Simulation summary

At the HSE level, a Cr dopant on a vanadium site (Cr_V) in VP2O7 [#4] (1 in 4) (remark: doubtful) shows a calculated widest band gap in the vicinity of the Fermi level of 2.024 eV.
According to DSH, a neutral Sc-on-Hf antisite defect (ScHf) (8-fold site) in ScHf2NbO8 [#82] (24-atom cell) (remark: doubtful: the run may have ended in a false, metastable or unconverged electronic or spin state) has a calculated widest band gap in the vicinity of the Fermi level of 4.580 eV, a calculated electronic gap between occupied and empty levels of 0.000 eV, a net μ_spin per cell of 0.250 μ_B and a max. atomic spin moment m_s of 0.227 μ_B.
At the HSE level, a neutral O interstitial in SiP2O7 [P21/c] (40-atom cell) shows a calculated widest band gap in the vicinity of the Fermi level of 7.002 eV and a calculated electronic gap between occupied and empty levels of 7.002 eV.
According to HSE06+D3(BJ), a Zn dopant on an In site (ZnIn) (site 3 of 3) in ordered In0.75Ga0.25Se [#8] (1 in 12) has a calculated widest band gap in the vicinity of the Fermi level of 1.024 eV and a calculated electronic gap between occupied and empty levels of 0.000 eV.
At the r²SCAN+D3(BJ)-ATM level, a Se dopant on a Br site (SeBr) in CsBeBr3 [#160] (1 in 27) shows a calculated widest band gap in the vicinity of the Fermi level of 3.259 eV and a calculated electronic gap between occupied and empty levels of 0.849 eV.
Measurements on undoped TeO2 (P43212) find a band gap of 3.69 eV (powder, 295 K, diffuse reflectance). At the RS-DDH level, P substituting for Te in alpha-TeO2 [P41212] (1 in 8) shows a calculated widest band gap in the vicinity of the Fermi level of 2.333 eV, a net μ_spin per cell of 1 μ_B and a max. atomic spin moment m_s of 0.059 μ_B.
At the r²SCAN level, ordered Ga0.4Al0.6P0.8As0.2 [#44] shows a calculated widest band gap in the vicinity of the Fermi level of 1.831 eV and a calculated electronic gap between occupied and empty levels of 1.831 eV.
According to RS-DDH, a Sb dopant on a Se site (SbSe) (next to 3 Mg and 1 Zn) in MgZn5S4Se2 [#156] (1 in 6) (remark: doubtful: a hybrid seldom loses a moment, so this one has probably kept a false state from its start) has a calculated widest band gap in the vicinity of the Fermi level of 0.997 eV, a calculated electronic gap between occupied and empty levels of 0.000 eV, a net μ_spin per cell of 0.000 μ_B and a max. atomic spin moment m_s of 0.000 μ_B.
According to HSE, a N dopant on an O site (NO) (site 2 of 3) in KLaTi2O6 [#123] (16.7% N) has a calculated widest band gap in the vicinity of the Fermi level of 1.087 eV, a calculated electronic gap between occupied and empty levels of 0.000 eV, a net μ_spin per cell of 1 μ_B and a max. atomic spin moment m_s of 0.685 μ_B.
At the HSE level, Cl substituting for S in CsHS [I4/m] (1 in 8) shows a calculated widest band gap in the vicinity of the Fermi level of 3.043 eV and a calculated electronic gap between occupied and empty levels of 0.000 eV.
According to HSE, the neutral Cd vacancy (VCd) (site 4 of 4) in MgCd2Te3 [#156] (36-atom cell) has a calculated widest band gap in the vicinity of the Fermi level of 1.638 eV and a calculated electronic gap between occupied and empty levels of 0.000 eV.
At the r²SCAN level, an Au dopant on a Mg site (AuMg) in Rb2MgMnF6 [#225] (1 in 4) shows a calculated widest band gap in the vicinity of the Fermi level of 1.702 eV and a calculated electronic gap between occupied and empty levels of 0.000 eV.
Measurements on undoped Mg2SiO4 (forsterite, Pnma) find a band gap of 8.8 eV. At the GW (G0W0@r²SCAN) level, Pt substituting for Si in Mg2SiO4 [Cmc21] (1 in 10) shows a calculated widest band gap in the vicinity of the Fermi level of 5.340 eV and a calculated electronic gap between occupied and empty levels of 5.340 eV.
When undoped SiO2 (phase not stated) is measured, the band gap is 9.0 eV (indirect). According to r²SCANh, N substituting for O (site 2 of 5) in SiO2 [Cmc21] (1 in 16) has a calculated widest band gap in the vicinity of the Fermi level of 3.548 eV, a calculated electronic gap between occupied and empty levels of 2.770 eV, a net μ_spin per cell of 1 μ_B and a max. atomic spin moment m_s of 0.620 μ_B.
At the HSE level, Be2Hg5Te7 [Cm] shows a calculated widest band gap in the vicinity of the Fermi level of 0.352 eV and a calculated electronic gap between occupied and empty levels of 0.352 eV.
At the HSE level, a Cs dopant on a K site (CsK) in orthorhombic perovskite potassium niobium oxide (16.7% Cs) shows a calculated widest band gap in the vicinity of the Fermi level of 3.815 eV and a calculated electronic gap between occupied and empty levels of 3.815 eV.
At the B3LYP level, ZrPdSi [Pnma] (remark: doubtful: the cell isn't fully relaxed) shows a calculated widest band gap in the vicinity of the Fermi level of 0.472 eV and a calculated electronic gap between occupied and empty levels of 0.472 eV.
As measured, undoped YCuO2 (phase not stated) has an optical gap of 3.5 eV. According to TPSSh, a Ru dopant on an Y site (RuY) in 2H-YCuO2 [#194] (1 in 8) (remark: doubtful: the run may have ended in a false, metastable or unconverged electronic or spin state) has a calculated widest band gap in the vicinity of the Fermi level of 1.594 eV and a calculated electronic gap between occupied and empty levels of 0.000 eV.
Experiment gives Sn3O4 (P21/c) a band gap of 2.61 eV (nanostructure, diffuse reflectance). At the r²SCAN level, a Tl dopant on a Sn site (TlSn) (3-fold site) in tritin tetroxide [#14] (1 in 12) shows a calculated widest band gap in the vicinity of the Fermi level of 1.804 eV and a calculated electronic gap between occupied and empty levels of 0.000 eV.
As measured, ZrSiO4 (I41/amd) has a band gap of 7.1 eV (estimate from synchrotron-excited luminescence spectra). According to DD-RSH-CAM, reidite (ZrSiO4) [I41/a] has a calculated widest band gap in the vicinity of the Fermi level of 7.567 eV and a calculated electronic gap between occupied and empty levels of 7.567 eV.
According to r²SCAN, a Ge dopant on an Al site (GeAl) in Sr2AlBiO6 [#14] (1 in 4) has a calculated widest band gap in the vicinity of the Fermi level of 2.262 eV and a calculated electronic gap between occupied and empty levels of 0.000 eV.
According to CAM-B3LYP, Sc6InN7 [#139] has a calculated widest band gap in the vicinity of the Fermi level of 3.959 eV and a calculated electronic gap between occupied and empty levels of 3.959 eV.
At the r²SCAN level, CdIn2SeTe3 [P1] shows a calculated widest band gap in the vicinity of the Fermi level of 1.299 eV and a calculated electronic gap between occupied and empty levels of 1.299 eV.
According to DFT-LDA, a Cd dopant on a Zn site (CdZn) (site 2 of 4) in ordered ZnS0.875Se0.125 [#115] (6.25% Cd) has a calculated widest band gap in the vicinity of the Fermi level of 1.742 eV and a calculated electronic gap between occupied and empty levels of 1.742 eV.
At the GGA-PBEsol level, a Ga dopant on an Al site (GaAl) in Al2SiTe [#122] (1 in 16) shows a calculated widest band gap in the vicinity of the Fermi level of 0.905 eV and a calculated electronic gap between occupied and empty levels of 0.905 eV.
At the DD-r²SCANH level, ordered ZnS0.125Se0.875 [#1] shows a calculated widest band gap in the vicinity of the Fermi level of 2.883 eV and a calculated electronic gap between occupied and empty levels of 2.883 eV.
According to HSE, a neutral Cl vacancy in cubic perovskite TlMnCl3 [Pm-3m] (30-atom cell) (remark: doubtful) has a calculated widest band gap in the vicinity of the Fermi level of 3.569 eV, a calculated electronic gap between occupied and empty levels of 0.000 eV, a net μ_spin per cell of 0.500 μ_B and a max. atomic spin moment m_s of 4.559 μ_B.
At the HISS level, ZnN6 [#5] shows a calculated widest band gap in the vicinity of the Fermi level of 5.960 eV, a calculated electronic gap between occupied and empty levels of 5.960 eV, a G_VRH of 7.87 GPa, a VRH Young's modulus of 20.22 GPa and a Poisson's ratio (Hill) of 0.285.
According to HSE, an O dopant on a N site (ON) (next to 3 In and 1 Y) in InYAl2N4 [#156] (under +3% of biaxial strain in the (0001) plane (on the ordered crystal's own axes), 6.25% O) has a calculated widest band gap in the vicinity of the Fermi level of 1.866 eV and a calculated electronic gap between occupied and empty levels of 0.000 eV.
When CdS (hexagonal (greenockite)) is measured, the band gap is 2.42 eV (direct). At the HSE level, rock-salt cadmium(II) sulfide shows a calculated widest band gap in the vicinity of the Fermi level of 1.177 eV and a calculated electronic gap between occupied and empty levels of 1.177 eV.
At the r²SCAN level, Bi substituting for Cd in Ca2CdAsSb [Cmc21] (1 in 6) shows a calculated widest band gap in the vicinity of the Fermi level of 0.516 eV and a calculated electronic gap between occupied and empty levels of 0.000 eV.
According to HSE, a N dopant on an As site (NAs) in ordered GaP0.25As0.5Sb0.25 [#115] (1 in 8) has a calculated widest band gap in the vicinity of the Fermi level of 0.482 eV and a calculated electronic gap between occupied and empty levels of 0.482 eV.